B2 IrY was studied in r²SCAN, where its αV/3 at 300 K equals 7.8 ppm/°C, its average linear CTE (300–1000 K) equals 7.9 ppm/°C, its mean linear CTE at 300 K (full QHA) equals 8.1 ppm/°C, its thermal expansivity due to electrons equals -0.1 ppm/°C, its mode-averaged Grüneisen parameter ⟨γ⟩ at T = 300 K equals 1.59 and its rate of pressure rise with temperature at constant volume at 300 K equals 3.2 MPa/K. Within r²SCAN, the niobium oxide NbO (Pm-3m) is found to have an αV/3 at 300 K of 5.4 ppm/°C, an average linear CTE (300–1000 K) of 6.6 ppm/°C, a mean linear CTE at 300 K (full QHA) of 5.6 ppm/°C, a mode-averaged Grüneisen parameter ⟨γ⟩ at T = 300 K of 1.54, a rate of pressure rise with temperature at constant volume at 300 K of 4.1 MPa/K and a relative volume increase due to zero-point motion of 0.54 % of volume. In the lab, it shows a linear thermal expansion coefficient of 4.8 10⁻⁶/K (295 to 1123 K, quoted in a table). ScAlN2 (Pmc21) was studied in r²SCAN, where its αV/3 at 300 K equals 3.7 ppm/°C, its average linear CTE (300–1000 K) equals 5.4 ppm/°C, its mean linear CTE at 300 K (full QHA) equals 3.8 ppm/°C, its mode-averaged Grüneisen parameter ⟨γ⟩ at T = 300 K equals 0.68, its rate of pressure rise with temperature at constant volume at 300 K equals 1.6 MPa/K and its relative volume increase due to zero-point motion equals 0.72 % of volume. the magnesium zinc sulfide MgZnS₂ (P-4m2) was studied in r²SCAN, where its αV/3 at 300 K equals 6.3 ppm/°C, its average linear CTE (300–1000 K) equals 7.3 ppm/°C, its mean linear CTE at 300 K (full QHA) equals 6.5 ppm/°C, its mode-averaged Grüneisen parameter ⟨γ⟩ at T = 300 K equals 0.73, its rate of pressure rise with temperature at constant volume at 300 K equals 1.3 MPa/K and its relative volume increase due to zero-point motion equals 0.57 % of volume. Within r²SCAN, the barium molybdenum oxide Ba₂MoO₅ (Pna2₁) is found to have an αV/3 at 300 K of 15.6 ppm/°C, a mode-averaged Grüneisen parameter ⟨γ⟩ at T = 300 K of 1.31, a rate of pressure rise with temperature at constant volume at 300 K of 2.8 MPa/K, a relative volume increase due to zero-point motion of 0.50 % of volume, a 300 K volume of 15.72 Å3/atom and a density at 300 K of 5.95 g/cc. the yttrium iron carbide Y₂FeC₄ (Ibam) was studied in r²SCAN, where its αV/3 at 300 K equals 7.1 ppm/°C, its average linear CTE (300–1000 K) equals 8.3 ppm/°C, its mean linear CTE at 300 K (full QHA) equals 7.3 ppm/°C, its mode-averaged Grüneisen parameter ⟨γ⟩ at T = 300 K equals 1.32, its rate of pressure rise with temperature at constant volume at 300 K equals 3.0 MPa/K and its relative volume increase due to zero-point motion equals 0.71 % of volume. the barium tantalum oxide Ba₅Ta₄O₁₅ (P-3m1) was studied in r²SCAN, where its αV/3 at 300 K equals 10.8 ppm/°C, its average linear CTE (300–1000 K) equals 11.7 ppm/°C, its mean linear CTE at 300 K (full QHA) equals 11.6 ppm/°C, its mode-averaged Grüneisen parameter ⟨γ⟩ at T = 300 K equals 1.72, its rate of pressure rise with temperature at constant volume at 300 K equals 4.0 MPa/K and its relative volume increase due to zero-point motion equals 0.57 % of volume. Within r²SCAN+rVV10, Y₂C electride is found to have an αV/3 at 300 K of 7.0 ppm/°C, an average linear CTE (300–1000 K) of 7.7 ppm/°C, a mean linear CTE at 300 K (full QHA) of 7.1 ppm/°C, a thermal expansivity due to electrons of 0.1 ppm/°C, a mode-averaged Grüneisen parameter ⟨γ⟩ at T = 300 K of 0.83 and a rate of pressure rise with temperature at constant volume at 300 K of 1.3 MPa/K. Within r²SCAN, the yttrium carbide Y₄C₃ (I-43d) is found to have an αV/3 at 300 K of 9.6 ppm/°C, an average linear CTE (300–1000 K) of 10.3 ppm/°C, a mean linear CTE at 300 K (full QHA) of 10.3 ppm/°C, a mode-averaged Grüneisen parameter ⟨γ⟩ at T = 300 K of 1.15, a rate of pressure rise with temperature at constant volume at 300 K of 2.3 MPa/K and a relative volume increase due to zero-point motion of 0.44 % of volume. Within r²SCAN+rVV10, the gallium telluride Ga₂Te₅ (I4/m) is found to have an αV/3 at 300 K of 12.0 ppm/°C, an average linear CTE (300–1000 K) of 12.2 ppm/°C, a mean linear CTE at 300 K (full QHA) of 12.9 ppm/°C, a mode-averaged Grüneisen parameter ⟨γ⟩ at T = 300 K of 0.65, a rate of pressure rise with temperature at constant volume at 300 K of 0.83 MPa/K and a relative volume increase due to zero-point motion of 0.26 % of volume. C40 CrSi₂ (P6₂22) was studied in r²SCAN, where its αV/3 at 300 K equals 7.5 ppm/°C, its average linear CTE (300–1000 K) equals 8.7 ppm/°C, its mean linear CTE at 300 K (full QHA) equals 7.7 ppm/°C, its mode-averaged Grüneisen parameter ⟨γ⟩ at T = 300 K equals 1.65, its rate of pressure rise with temperature at constant volume at 300 K equals 4.7 MPa/K and its relative volume increase due to zero-point motion equals 0.66 % of volume. When it is measured, the linear thermal expansion coefficient is 13 10⁻⁶/K (hexagonal) and the Grüneisen parameter is 2 (295 K, approximate). Within r²SCAN, the palladium boride Pd₂B (Pnnm) is found to have an αV/3 at 300 K of 9.5 ppm/°C, an average linear CTE (300–1000 K) of 10.6 ppm/°C, a mean linear CTE at 300 K (full QHA) of 10.1 ppm/°C, a thermal expansivity due to electrons of 0.1 ppm/°C, a mode-averaged Grüneisen parameter ⟨γ⟩ at T = 300 K of 1.83 and a rate of pressure rise with temperature at constant volume at 300 K of 5.1 MPa/K. Within r²SCAN, NiPdGe (P4/nmm) is found to have an αV/3 at 300 K of 12.2 ppm/°C, an average linear CTE (300–1000 K) of 12.7 ppm/°C, a mean linear CTE at 300 K (full QHA) of 13.1 ppm/°C, a thermal expansivity due to electrons of 0.1 ppm/°C, a mode-averaged Grüneisen parameter ⟨γ⟩ at T = 300 K of 2.17 and a rate of pressure rise with temperature at constant volume at 300 K of 6.2 MPa/K. type-II clathrate Ge (Fd-3m) was studied in r²SCAN, where its αV/3 at 300 K equals 6.5 ppm/°C, its average linear CTE (300–1000 K) equals 7.0 ppm/°C, its mean linear CTE at 300 K (full QHA) equals 6.7 ppm/°C, its mode-averaged Grüneisen parameter ⟨γ⟩ at T = 300 K equals 0.81, its rate of pressure rise with temperature at constant volume at 300 K equals 1.2 MPa/K and its relative volume increase due to zero-point motion equals 0.37 % of volume. In experiments on Ge (diamond, Fd-3m), the linear thermal expansion coefficient is 5.8 10⁻⁶/K and the Grüneisen parameter is 0.77. Within r²SCAN, the zirconium boride ZrB₁₂ (Fm-3m) is found to have an αV/3 at 300 K of 5.3 ppm/°C, an average linear CTE (300–1000 K) of 7.8 ppm/°C, a mean linear CTE at 300 K (full QHA) of 5.5 ppm/°C, a mode-averaged Grüneisen parameter ⟨γ⟩ at T = 300 K of 1.34, a rate of pressure rise with temperature at constant volume at 300 K of 3.7 MPa/K and a relative volume increase due to zero-point motion of 1.17 % of volume. Within r²SCAN, the calcium tin oxide CaSnO₃ (R-3) is found to have an αV/3 at 300 K of 6.8 ppm/°C, an average linear CTE (300–1000 K) of 8.2 ppm/°C, a mean linear CTE at 300 K (full QHA) of 7.0 ppm/°C, a mode-averaged Grüneisen parameter ⟨γ⟩ at T = 300 K of 1.11, a rate of pressure rise with temperature at constant volume at 300 K of 2.7 MPa/K and a relative volume increase due to zero-point motion of 0.70 % of volume.